Computed values

[r2SCANh] MnLi₂Na₄Cl₈ (#139), neutral sodium on the lithium site (Na_{Li}), 30-atom cell: computed widest gap near the Fermi level = 5.123 eV, computed gap between filled and empty levels = 5.123 eV, net spin moment of the cell = 10 μB, largest spin moment on one atom = 4.509 μB
[r2SCAN0] chalcopyrite SnCdP₂: computed widest gap near the Fermi level = 2.002 eV, computed gap between filled and empty levels = 2.002 eV [experiment: band gap 1.14 eV]
[r2SCAN+D3(BJ)] AgSrSeF (#129), arsenic substituting for selenium (As_{Se}), 25% As: computed widest gap near the Fermi level = 1.326 eV, computed gap between filled and empty levels = 0.000 eV
[LAK] cubic perovskite ZrBaO₃: computed widest gap near the Fermi level = 3.822 eV, computed gap between filled and empty levels = 3.822 eV [experiment: band gap 4.8 eV (cubic perovskite, powder, UV-visible spectroscopy)]